Computed values

C10H4F3NO2S (P21/c), at 2 GPa by HSE06+D3(BJ) → lowest optical phonon frequency at Γ (imaginary shown as negative) 19.51 cm^-1
ZnCaSr4 (P4/mmm) by HSEsol → bulk modulus B0 15 GPa
Ti2WAl2 (C2/m), +1.2% biaxial strain in the (001) plane by rSCAN → density of states N(E) averaged over approximately EF ± 0.2 eV 0.695 states/eV per atom
Ta5Ti2 (I4/mmm), -3.6% isotropic strain within the (100) plane by r2SCAN → cell volume per atom 17.5 Å3/atom
Zr2OsSi2 (C2/m), on the lattice of Zr2FeSi2 by PBEsol → bulk modulus B0 234 GPa
C5H5Cl3Ti (P21/m), P = 1.5 GPa by r2SCAN (remark: doubtful) → hole effective mass (harmonic mean over directions) 3.926 mₑ
In3Sb2As (I4/mmm), +1.6% uniaxial strain along [110] by WC → density of states N(E) averaged over approximately EF ± 0.2 eV 0.588 states/eV per atom
Zn2RuTi3 (I4/mmm), 67% unlike-species pairs, I4/mmm ordering by r2SCAN → calculated electronic band gap 0.00 eV
Co3LuPu4 (I4/mcm) by r2SCAN (remark: doubtful) → heat of formation -0.08 eV/atom
silver orthoarsenate (P-43n), -3% (001) biaxial strain, out-of-plane dimension fixed by HSE06 (remark: doubtful) → calculated electronic band gap 1.11 eV; vs measured: unstrained Ag3AsO4 (P-43n): band gap 1.6 eV (powder)
PdCoMnV (Pmmm) by LDA (remark: doubtful) → density of states N(E) averaged over approximately EF ± 0.2 eV 0.801 states/eV per atom, ⟨vF⟩ 3.426 10⁵ m/s, degree of spin polarisation around EF 1.41 %, VRH shear modulus G 139.4 GPa, VRH-averaged elastic modulus E 350.9 GPa, maximum site-projected spin moment 1.667 μ_B
Cu4As6N12O (I-43m), P = 3 GPa by r2SCAN → net spin moment 0.17 Bohr magnetons per atom